Simulation summary

formula  symmetry  theory  remark  volume per atom [Å³ per atom]  experiment
MgAlGaS2Se2  P1  PET-OMAD-S (machine-learned potential)  -  23.3  -
La2PtPdP2  Amm2, #38  DFT-r2SCAN  -  21.1  -
HfNb2WC4  Cm, #8  PET-OMat-S (machine-learned potential)  -  11.4  -
TaMo5  C2/m  r2SCAN+SOC  -  16.0  -
Cu2HfS3  P2_1/m, #11  DFT-HSE06  -  19.6  -
FeCo4Ni2  R3m  DFT-PBEsol  -  10.5  -
Rb3LuSc2Po6  C2/m, #12  LC-ωPBE  -  36.5  -
Ta5Mo  C2/m, #12  DFT-PBEsol  -  17.2  -
In5SbP2S3  Pmm2, #25  PET-OMat-S (machine-learned potential)  -  29.5  -
Ga2BP2As  I-4m2, #119  MACE-MPA-0 (machine-learned potential)  -  18.1  -
V3Se4  C2/m, #12  SevenNet-l3i5 (machine-learned potential)  not the ground state  18.1  volume = 18.24 Å³/atom (diffraction)
Sr2YAgSe4  P2/m, #10  PET-OMAD-S (machine-learned potential)  -  26.2  -